Calculated properties

Nb2MoN3 (space group P-6m2), B replacing N (B_N) (next to 3 Mo and 3 Nb), on 1 of 12 sublattice sites / DFT (PBEsol) / unit-cell parameter a: 2.921 angstrom / length of lattice vector c: 8.519 angstrom / average of the 6 shortest interatomic distances from the doping site: 2.218 angstrom / relative change in volume per atom: 0.863 %
Ba2FeNbO6 (space group P4/mmm), N replacing O (N_O) (next to 2 Nb), 16.7% N doping / DFT (PBEsol) / unit-cell parameter a: 4.036 angstrom / length of lattice vector c: 7.899 angstrom / average of the 2 shortest interatomic distances from the doping site: 2.015 angstrom / relative change in volume per atom: -2.294 %
ordered W0.5Mo0.5OS (space group P-6m2), Sb replacing Mo (Sb_Mo), at a (0001) biaxial strain of -1% (ordered structure's axes), site fraction 1/4 / PBE+D3(BJ) / unit-cell parameter a: 2.939 angstrom / length of lattice vector c: 11.25 angstrom / average of the 6 shortest interatomic distances from the doping site: 2.236 angstrom / relative change in volume per atom: -0.431 %
CsBiF6, (11-20)-cut slab, with a thickness of about 8 Å / DFT (PBEsol) / unit-cell parameter a: 5.376 angstrom / b lattice parameter: 7.155 angstrom / avg. NN distance rNN: 2.140 angstrom / separation of the outermost nuclei along the surface normal: 7.276 angstrom
Hf2ZrSe6 (space group P-3m1), I replacing Se (I_Se) (site 1 of 3), on 1 of 24 sublattice sites / PBE+D3(BJ) / unit-cell parameter a: 3.730 angstrom / length of lattice vector c: 18.35 angstrom / average of the 3 shortest interatomic distances from the doping site: 2.941 angstrom / relative change in volume per atom: 0.918 %
NbW (space group Cmmm) / DFT (PBEsol) / unit-cell parameter a: 3.195 angstrom / b lattice parameter: 4.523 angstrom / length of lattice vector c: 4.537 angstrom / D_calc: 14.02 g/cc / avg. NN distance rNN: 2.769 angstrom / minimum distance between any two atoms: 2.769 angstrom
BaGa2H2 (space group P-3m1), Al replacing Ga (Al_Ga), on 1 of 12 sublattice sites / DFT (r2SCAN) / unit-cell parameter a: 4.521 angstrom / length of lattice vector c: 4.961 angstrom / avg. dopant–NN distance: 1.683 angstrom / relative change in volume per atom: 0.392 %
alpha-La3Al11 / DFT (r2SCAN) / unit-cell parameter a: 4.424 angstrom / b lattice parameter: 10.09 angstrom / length of lattice vector c: 13.13 angstrom; vs measured: a = 4.431 Å (diffraction, on the paper's own axes)
InAlP2 (space group I-4m2), Zn substituting for Al, 1 in 8 / DFT (PBE) / unit-cell parameter a: 8.075 angstrom / length of lattice vector c: 11.51 angstrom / average of the 4 shortest interatomic distances from the doping site: 2.428 angstrom / relative change in volume per atom: -0.240 %
ordered Mo0.875W0.125 (space group Im-3m) / DFT (PBEsol) / unit-cell parameter a: 6.262 angstrom
beta-CsCl, Se replacing Cl (Se_Cl), on 1 of 16 sublattice sites / DFT (PBE) / unit-cell parameter a: 7.101 angstrom / average of the 6 shortest interatomic distances from the doping site: 3.636 angstrom / relative change in volume per atom: 1.082 %
Al5GaN6 (space group P31m), C replacing N (C_N) (site 3 of 3), 5.56% C doping / DFT (PBEsol) / unit-cell parameter a: 5.420 angstrom / length of lattice vector c: 5.054 angstrom / average of the 4 shortest interatomic distances from the doping site: 1.959 angstrom / relative change in volume per atom: 0.988 %
Ca4Sb2Se (space group P-6m2), Sn replacing Sb (Sn_Sb), 25% Sn doping / DFT (PBEsol) / unit-cell parameter a: 5.011 angstrom / length of lattice vector c: 10.95 angstrom / average of the 3 shortest interatomic distances from the doping site: 3.067 angstrom / relative change in volume per atom: 0.151 %
Cd2ZnS2Se (space group Imm2), Br replacing Se (Br_Se), on 1 of 5 sublattice sites / DFT (PBEsol) / unit-cell parameter a: 4.098 angstrom / b lattice parameter: 12.22 angstrom / length of lattice vector c: 5.816 angstrom / average of the 4 shortest interatomic distances from the doping site: 2.777 angstrom / relative change in volume per atom: 2.228 %
wurtzite GaN (space group P63mc) / DFT (PBEsol) / unit-cell parameter a: 3.183 angstrom / length of lattice vector c: 5.185 angstrom / D_calc: 6.114 g/cc / avg. NN distance rNN: 1.946 angstrom / minimum distance between any two atoms: 1.946 angstrom; vs measured: a = 3.189, c = 5.186 Å (wurtzite, single crystal, 5e+19 carriers per cm³, 298 K, high-pressure grown platelets), density = 6.1 g/cm³ (wurtzite, 300 K)
Mo3Ir (space group P42/mmc), Ta replacing Mo (Ta_Mo) (site 2 of 2), -1.2% biaxial strain in the (001) plane, 1/24 doping / DFT (PBEsol) / unit-cell parameter a: 4.881 angstrom / length of lattice vector c: 4.999 angstrom / average of the 14 shortest interatomic distances from the doping site: 2.868 angstrom / relative change in volume per atom: 0.353 %